Task: estimate the DFT-LDA result for Ca4MgIn3 (R-3m) (remark: doubtful: it includes the strain energy of another functional's geometry).
Answer: formation energy -0.47 eV/atom

Q: What does DFT (PBEsol) give for Sn₃Gd (P4/mmm) (-1.5% uniaxial strain along [110], other dimensions held)?
A: The magnetic moment is 0.00 μB/atom.

Q: What does GLLB-SC give for SiO₂ (P1) (-1% uniaxial strain along [100])?
A: The electron effective mass is 0.64 m_e.
Experiment gives SiO2 (amorphous) an electron mass of 0.5 m_e (film, tunnelling effective mass, thermally grown thin oxide, Fowler-Nordheim tunnelling).

Task: estimate the r2SCAN+rVV10 result for Sn₂ZrTe₆ (P3̄1c) (remark: doubtful: it includes the strain energy of another functional's geometry).
Answer: formation energy -0.39 eV/atom

Task: estimate the SevenNet-l3i5 (machine-learned potential) result for Pd₇Rh₂ (Fmmm) (remark: without LO-TO splitting).
Answer: highest zone-center phonon 178 cm-1

Q: What does SCAN+rVV10 give for Al₃Pt₂Co₃ (R3̄m) (on the lattice of Co3Pt2Ni3)?
A: The magnetic moment is 0.64 μB/atom.

Task: estimate the r2SCAN meta-GGA result for ZnPb₄Se₂Te₃ (I4mm).
Answer: volume 31.0 Å³/atom

Q: What does TPSS give for Bi₂TeO₆ (Cmce)?
A: The calculated smallest direct gap is 1.421 eV.

Task: estimate the HSE06+D3 result for La₂Te₂S (R3̄m) (+1.5% biaxial strain in the (0001) plane).
Answer: strain normal to the (0001) plane -1.108 %

Q: What does PBEsol+SOC give for FeNi5 (P-62m)?
A: The density of states within about 0.2 eV of the Fermi level is 1.059 states/eV per atom, the largest spin moment on one atom is 2.701 μB and the largest orbital moment on one atom, in size is 0.046 μB.

Q: What does DFT (PBEsol) give for WRhNiAg (P4mm)?
A: The density of states within about 0.2 eV of the Fermi level is 1.272 states/eV per atom and the mean Fermi velocity is 2.584 10⁵ m/s.

Task: estimate the DFT (PBEsol) result for Co2Ru2GeSi (P4mm) (on the lattice of Co2Ni2GeSi).
Answer: density of states within about 0.2 eV of the Fermi level 1.216 states/eV per atom, elastic constant C11 473.6 GPa, elastic constant C12 424.9 GPa, elastic constant C13 299.8 GPa, elastic constant C33 601.6 GPa and elastic constant C44 -3271 GPa

Task: estimate the r2SCAN meta-GGA result for CuNi₂Au₄Co (P4mm) (remark: doubtful; without LO-TO splitting).
Answer: highest zone-center phonon 219 cm-1

Task: estimate the EAM (force field) result for Pd₆Ta₇ (R3̄m).
Answer: bulk modulus 193 GPa

Task: estimate the DFT (PBEsol) result for AlMn₅Si₄ (P4/mmm) (remark: doubtful: it relaxed to a cell whose proportions differ from the given one's by over 8%).
Answer: density of states within about 0.2 eV of the Fermi level 0.962 states/eV per atom, spin polarisation near the Fermi level -32.14 % and largest spin moment on one atom 1.424 μB

Q: What does HISS give for Al₃Co₅ (P3m1) (on the lattice of Cu5Al3)?
A: The calculated band gap is 0.00 eV.

Task: estimate the LAK result for Mg₂Cd₃Te₅ (R3m) (+1.6% biaxial strain in the (0001) plane).
Answer: electron effective mass 0.14 m_e

Q: What does SevenNet-0 (machine-learned potential) give for BiGaCl6 (R-3)?
A: The shear modulus (Hill average) is 13.09 GPa, the Young's modulus (Hill average) is 30.86 GPa, the elastic constant C11 is 32.15 GPa, the elastic constant C12 is 1.23 GPa, the elastic constant C13 is 10.86 GPa and the elastic constant C33 is 37.69 GPa.

Q: What does rev-vdW-DF2 give for MoPtSe₃Te (Pm)?
A: The density of states within about 0.2 eV of the Fermi level is 0.615 states/eV per atom.

Task: estimate the PET-OMat-S (machine-learned potential) result for V9W4 (R-3m).
Answer: lowest optical phonon at the zone centre (negative if imaginary) 74.18 cm⁻¹

Q: What does r2SCAN meta-GGA give for Ca₂H₃Br (P3̄m1) (+1.6% uniaxial strain along [0001])?
A: The volume is 15.2 Å³/atom.

Q: What does r2SCAN-L give for LiNiMg₂ (Fm3̄m)?
A: The volume is 15.5 Å³/atom.

Task: estimate the r2SCAN meta-GGA result for BeSe₂ (Pnnm) (at 4 GPa).
Answer: volume 17.0 Å³/atom

Task: estimate the DFT (PBEsol) result for UAsTe (P4/nmm).
Answer: volume 23.9 Å³/atom
When UAsTe (P4/nmm) is measured, the volume is 25.36 Å³/atom (diffraction).

Q: What does r2SCAN meta-GGA give for ScCd₂CuTe₄ (Fmm2)?
A: The volume is 32.8 Å³/atom.

Q: What does DFT (PBEsol) give for BiNa₂Cs (R3̄m)?
A: The density is 4.121 g/cm³, the mean distance to the nearest neighbour is 3.340 Å, the lattice constant a is 5.430 Å, the lattice constant c is 18.36 Å and the mean distance from the Bi site to its 6 nearest neighbours is 3.208 Å.

Task: estimate the HLE16 result for GaIrTiBe (F4̄3m).
Answer: birefringence (extraordinary less ordinary index) 0.000

Task: estimate the HSE06 hybrid DFT result for Rh₂RuHf₃ (P4/mmm).
Answer: calculated band gap 0.00 eV

Task: estimate the PET-OMat-S (machine-learned potential) result for GaInCu₂Ni₄ (I4/mmm).
Answer: bulk modulus 155 GPa

Q: What does LDA (VWN) give for L21 AlCu₂Ti?
A: The density of states within about 0.2 eV of the Fermi level is 0.425 states/eV per atom and the mean Fermi velocity is 4.947 10⁵ m/s.

Q: What does r2SCAN meta-GGA give for Sn₂HgMgSb₄ (I4̄)?
A: The density is 5.654 g/cm³, the mean distance to the nearest neighbour is 2.822 Å, the lattice constant a is 6.562 Å, the lattice constant c is 38.86 Å and the mean distance from the Hg site to its 4 nearest neighbours is 2.820 Å.

Q: What does DFT (PBEsol) give for CoGe (P63/mmc) (started as wurtzite)?
A: The formation energy is 0.24 eV/atom.